{"compound": "ordered Sn1.5Ge0.5SiN4", "space_group": "No. 6", "method": "PBE0@PBE", "calculated band gap [eV]": 3.19}
{"compound": "B4N3Sb", "space_group": "No. 25", "method": "HSE06", "calculated band gap [eV]": 0.00}
{"compound": "ordered InGa0.5Al0.5O3", "space_group": "No. 187", "system": "+1% biaxial strain in the (0001) plane, other dimensions held", "method": "GW (G0W0 from PBE)", "calculated band gap [eV]": 3.22}
{"compound": "wurtzite zinc telluride", "space_group": "No. 186", "system": "-3% uniaxial strain along [0001]", "method": "HSE06@PBE", "calculated band gap [eV]": 1.98, "experiment": "ZnTe (P63mc): band gap 2.3 eV (nanostructure, micro-photoluminescence of single nanowires at room temperature)"}